Simulation summary

## magnesium tin selenide (Mg26SnSe27) [Fm-3m, no. 225]
B3LYP results
calculated bandgap: 2.7 eV

## TiPt6Ga intermetallic [P4/mmm, no. 123], hydrogen interstitial
BEEF-vdW results
binding energy of a single interstitial H atom: -0.79 eV
relaxation volume of one H interstitial: 3.8 Å3
net cell magnetic moment change ΔM for one added H atom: 0.00 μB

## V2O3 [Ibca]
r2SCAN+U results
mean atomic volume: 10 Å3/atom
experiment: V2O3 (R-3c): volume = 9.86 Å³/atom (diffraction)

## ullmannite-type PdSbTe
r2SCAN results
bulk modulus K: 85 GPa